When a neutral Al-on-In antisite (Al_In) in InAlN2 [P3m1, no. 156] (36-atom cell, from the pure elements) is calculated with PET-OMat-S (machine-learned potential), the formation energy E_f is -3.24 eV. We ran PET-OMat-S (machine-learned potential) on a neutral Hf-site vacancy (V_Hf) (site 2 of 2) in Hf2GeSiO8 [I-4, no. 82] (24-atom cell, from the pure elements) and found that its formation energy E_f is 16.39 eV. We ran revPBE+D3(BJ) on a (010) slab of Mg2HgZnO4 [Amm2, no. 38] (8.0 Å film) (remark: doubtful: the cells may differ in a second way, such as a distortion that only some of them made, so their differences needn't come from the stated change) and found that its workfunction is 5.11 eV. We ran PBE0@PBE on a substitutional C impurity at the N site (C_N) (site 3 of 8) in GeSi5N8 [Pm, no. 6] (1 in 16) and found that its calculated largest energy gap near the Fermi level is 2.906 eV, its calculated highest occupied to lowest unoccupied eigenvalue gap is 2.783 eV, its total spin magnetic moment of the cell is 1 μB and its largest atomic spin magnetic moment is 0.234 μB. When a (001) slab of rutile titania [P42/mnm, no. 136] (8.9 Å film) is calculated with HSEsol, the calculated smallest direct gap is 3.993 eV. Measurements on bulk TiO2 (rutile, P42/mnm) find a smallest direct gap of 3.2 eV. When a (110) slab of Hf2TiC3 [I4/mmm, no. 139] (4.5 Å film) is calculated with r2SCAN, the E_surf is 1.86 J/m2. We ran PBEsol on the neutral Li self-interstitial (Li_i) in lithium chloride (LiCl) [Immm, no. 71] (under +1.6% of biaxial strain in the (110) plane, 32-atom cell) and found that its total spin magnetic moment of the cell is 1 μB and its largest atomic spin magnetic moment is 0.046 μB. When a 2D slab of InGaSe2 [P-3m1, no. 164] (1 layer) is calculated with r2SCAN+D3(BJ), the average nearest-neighbor distance is 2.556 Å, the out-of-plane distance between the outermost atoms is 5.074 Å and the unit-cell edge length a is 3.876 Å. When a (010) slab of bismuth selenoiodide (BiSeI) [Pnma, no. 62] (8.4 Å film) is calculated with HSE06, the E_vac − E_CBM is 3.68 eV. Measurements on BiSeI (Pnma) find an electron affinity of 4.1 eV (film, UPS ionisation energy minus the measured optical gap). We ran MACE-MPA-0 (machine-learned potential) on CsBiO3 [Pm-3m] and found that its cell volume per atom is 17.7 A^3/atom. When K2RbCl3 [I4/mmm] is calculated with PET-MAD-S 1.6+D3(BJ) (machine-learned potential), the cell volume per atom is 32.0 A^3/atom. We ran PBE on a neutral W-site vacancy (V_W) (site 1 of 2) in W3MoSi8 [P2/m, no. 10] (24-atom cell) and found that its mean radial displacement of the defect's first coordination shell (positive outward) is -0.058 Å and its displacement d_max of the most displaced host atom is 0.082 Å. We ran r2SCAN on Al substituting for Si in stishovite (SiO2) [P42/mnm] (1 in 8) and found that its unit-cell edge length a is 4.205 Å, its c is 2.691 Å, its average of the 6 shortest interatomic distances from the doping site is 1.853 Å and its relative change in mean atomic volume is 1.728 %. We ran LDA on a neutral Mo vacancy in MoSeTe [P63mc] (24-atom cell, from the pure elements) (remark: doubtful: it includes the strain energy of another functional's geometry) and found that its formation energy E_f is 3.77 eV. When ZnHgTe2 [Cm, no. 8] is calculated with r2SCAN, the formation energy from the elements is -0.37 eV/atom. We ran r2SCAN+D4 on a substitutional Br impurity at the Te site (Br_Te) (3-fold site) in AuAgTe4 [P2/c, no. 13] (1 in 16) (remark: doubtful: it includes the strain energy of another functional's geometry) and found that its substitution energy is -0.32 eV. When SnSiS4 [I-4] is calculated with PET-OMAD-S (machine-learned potential), the excess enthalpy over a mechanical mixture of I-42d SnS2 and I-42d SiS2 is -16.36 meV atom⁻¹. We ran r2SCAN on TiVGe4 [F222, no. 22] (remark: doubtful: it includes the strain energy of another functional's geometry) and found that its formation energy from the elements is -0.24 eV/atom. When a (010) slab of Ti2AlSi3 [Amm2, no. 38] (3.6 Å film) is calculated with PBEsol, the electronic density of states near the Fermi level (within about 0.2 eV) is 1.004 states/eV per atom. When a (010) slab of Pt2AuAg [C2/m, no. 12] (8.4 Å film) is calculated with LDA, the electronic density of states near the Fermi level (within about 0.2 eV) is 0.763 states/eV per atom. When a neutral interstitial H atom (H_i) in In3Cu5O4 [P2, no. 3] (24-atom cell) is calculated with PBE, the displacement d_max of the most displaced host atom is 0.744 Å. When Si2Se3S [C2] is calculated with PBEsol, the electron effective mass is 0.47 m_0. When a (111) slab of vacancy-ordered double perovskite cesium tin(IV) bromide [Fm-3m, no. 225] (6.2 Å film) is calculated with PET-OMat-S (machine-learned potential), the E_surf is 0.03 J/m2. We ran LDA on a substitutional Ta impurity at the Nb site (Ta_Nb) in NbW2CN2 [P3m1, no. 156] (1 in 4) and found that its electronic density of states near the Fermi level (within about 0.4 eV) is 0.291 states/eV per atom. When PbGe [F-43m] is calculated with PBE, the electronic density of states near the Fermi level (within about 0.2 eV) is 0.187 states/eV per atom and the average Fermi velocity is 7.899 10⁵ m/s. We ran PBE on a (11-20) slab of rhombohedral bismuth [R-3m, no. 166] (11.5 Å film) and found that its workfunction is 4.23 eV. Experiment gives Bi (R-3m) a work function of 4.31 eV (298 K, photoelectric). When the (10-10) surface of wurtzite MgTe [P63mc] (4.0 Å film) is calculated with r2SCAN, the E_vac − E_CBM is 2.58 eV. We ran MACE-MPA-0 (machine-learned potential) on Li3Au [Fm-3m, no. 225] and found that its cell volume per atom is 15.6 A^3/atom. In experiments on it, the volume is 15.64 Å³/atom (diffraction). When a neutral Cd-on-Sn antisite (Cd_Sn) in CdZn3Sn2O8 [Imm2, no. 44] (28-atom cell, from the pure elements) is calculated with PBEsol, the formation energy E_f is 4.71 eV. We ran PBEsol on a (001) slab of scheelite-type calcium selenate (5.8 Å film) and found that its ionisation energy is 7.56 eV. When a (001) slab of silicon (Si) [C2/m, no. 12] (4.7 Å film, hydrogen-capped) is calculated with PBE, the E_surf with the bulk solid and H2 molecules as reference states is -0.007 J/m2. When a (100)-cut slab of Ta3Ga2 (about 10 Å thick, with Pb for the outermost Ga) is calculated with LDA, the electronic density of states near the Fermi level (within about 0.2 eV) is 0.621 states/eV per atom.